DFT results

β-tridymite silica, +2.4% (0001) biaxial strain, out-of-plane dimension fixed
functional: AM05
calculated direct gap E_g,dir: 5.616 eV
lab value: unstrained SiO2 (P42/mnm): optical gap = 8.75 eV (single crystal, 290 K, optical absorption threshold)

TiSiC₂ (#160), uniaxial strain ε = +1.6% along [0001]
functional: PBE
calculated direct gap E_g,dir: 1.335 eV